Within PBEsol, a substitutional Ge impurity at the As site (site 2 of 2) in In7P2As2Sb3 [Cm, monoclinic] (substituted fraction x = 1/6) is found to have a theoretical HOMO-LUMO energy gap ΔEHL of 0.000 eV. a LaRh2B2N(100) slab [I4/mmm, tetragonal] (film thickness 7.7 Å) was studied in r²SCAN, where its E_surf equals 2.0 J m⁻². Within HSE06, Ti2RuNiGe2 [Pmn21, orthorhombic] is found to have a DOS near EF (about ±0.4 eV) of 0.474 states/eV per atom. a MoIr2Co(100) slab [I4/mmm, tetragonal] (film thickness 7.6 Å) was studied in r²SCAN, where its E_surf equals 3.2 J m⁻². Within r²SCAN+rVV10, a neutral Au antisite on the Bi site in InAu2Bi [Pmmn, orthorhombic] (32 atoms/cell) is found to have a DOS near EF (about ±0.4 eV) of 0.369 states/eV per atom. A substitutional Te impurity at the As site (site 6 of 8) in Ga3AlAs4 [P3m1, trigonal] (substituted fraction x = 1/24) was studied in r²SCAN, where its lattice parameter a equals 4.033 Å, its lattice constant c equals 26.34 Å, its average distance from the dopant site to its 4 nearest neighbors equals 2.705 Å and its volumetric strain based on volume per atom equals 1.785 %. KGaS2 [Pna21, orthorhombic] was studied in MACE-MPA-0 (machine-learned potential), where its ΘD (elastic) equals 263.4 K. a Ni3Al(001) slab [Pmmn, orthorhombic] (film thickness 8.6 Å) was studied in LDA, where its WF equals 4.9 eV. Li2AgPSe4 [I-42m, tetragonal] was studied in r²SCAN+D4, where its median optical transition energy equals 5.302 eV and its excess enthalpy over a mechanical mixture of I-42m Li3PSe4 and I-42m Ag3PSe4 equals -9.647 meV per atom. Within HSE06, Hf2FePtSb2 [I-42d, tetragonal] is found to have a theoretical direct gap Eg,dir of 1.764 eV. Within MS1, a Hf4IrAu(110) slab [P4/mmm, tetragonal] (film thickness 9.1 Å) (remark: doubtful: it includes the strain energy of another functional's geometry) is found to have an E_surf of 1.9 J m⁻². Experimentally, GdNbO4 (C2/c) has an optical gap of 4.93 eV (from a fit that allows for excitons, at an unstated temperature, by diffuse reflectance, on a powder). Within r²SCANh, Mg substituting for Nb in GdNbO4 [C2/c] (1 in 4) (remark: doubtful: the cell isn't fully relaxed) is found to have a theoretical widest gap in the density of states around EF of 2.704 eV, a cell spin magnetic moment of 25 μB and a largest atomic spin magnetic moment of 6.952 μB. Pb8Mg2Te5SSe4 [Amm2] was studied in PET-OMat-S (machine-learned potential), where its highest zone-center phonon frequency of the computed cell equals 274.5 cm⁻¹. Within vdW-DF2, a Ba2OsH6(111) slab [Fm-3m, cubic] (film thickness 4.6 Å) is found to have an IP of 2.2 eV. Sc2CuAgO4 [C2/m, monoclinic] was studied in LDA (remark: doubtful: it includes the strain energy of another functional's geometry), where its enthalpy of formation equals -2.7 eV per atom. a LiRuO3(11-20) slab [R3c, rhombohedral] (film thickness 5.0 Å) was studied in PBEsol, where its mean NN distance equals 1.854 Å, its vertical distance between the film's topmost and bottommost nuclei equals 4.457 Å and its shortest interatomic contact equals 1.749 Å.